Crystal	Space group	System	Functional	Remark	Result	experiment
tetragonal Pd8Mn	No. 139	spin polarization neglected	HSE06	doubtful: it includes the strain energy of another functional's geometry	total energy relative to the ferromagnetically initialized calculation 4497 meV per Mn atom	-
Na3In3Ga2N6	P-6	-	LDA	-	N(E) within ~0.4 eV of EF 0.473 states/eV per atom	-
Hf4C3	R-3m	-	rVV10	-	N(E) within ~0.2 eV of EF 0.387 states/eV per atom	-
trigonal Mg2Al2S2Se3	No. 164	-	r²SCAN+D3(BJ)	-	enthalpy of formation -1.35 eV per atom	-
orthorhombic Fe3PdPtNi7	No. 47	-	SevenNet-0 (machine-learned potential)	-	incompressibility 170 GPa	-
monoclinic Ag2ZnSiSe2Te2	No. 5	ε = +2% along [100], all other strain components zero	HSE06	-	calculated band gap 1.16 eV	-
Pb2AuO2I	R-3m	-	PBEsol	-	elastic Debye temperature θD 112.8 K	-
beta-tellurium dioxide	-	-	HSE06+D3	-	lattice parameter along the a axis 5.458 Å; b-axis lattice constant 5.593 Å; unit-cell edge length c 12.34 Å; density ρ 5.629 g/cc; mean nearest-neighbour (NN) spacing 1.893 Å; shortest bond length from Te to its first coordination sphere 1.889 Å	a = 5.464, b = 5.607, c = 12.035 Å (diffraction, on the paper's own axes), density = 5.91 g/cm³ (tellurite)
cubic Ba2UCrO6	No. 225	-	TPSSh	-	net spin moment 0.40 μB/atom	-
tetragonal Pd2B	No. 140	cell parameters taken from Co2B	r2SCAN	-	N(E) within ~0.4 eV of EF 0.300 states/eV per atom; Hill-averaged shear modulus GH 184.6 GPa; E_Hill 517.1 GPa; elastic stiffness c11 1143 GPa; elastic stiffness c12 808.5 GPa; elastic stiffness c13 695.6 GPa	-
orthorhombic Sr2InBi5	No. 65	+6.75% [100]/[010] shear strain	HISS	doubtful: it relaxed to a cell whose proportions differ from the given one's by over 8%	N(E) within ~0.2 eV of EF 0.429 states/eV per atom; ΔE vs. the undeformed cell 13.73 meV per atom; τ 2.090 GPa	-
trigonal Mg2Y3Sn	No. 164	-1.2% (0001) biaxial strain	r2SCAN	-	N(E) within ~0.2 eV of EF 0.590 states/eV per atom; ΔE vs. the undeformed cell 3.391 meV per atom; average in-plane stress (σxx + σyy)/2 (tensile > 0) -1.735 GPa	-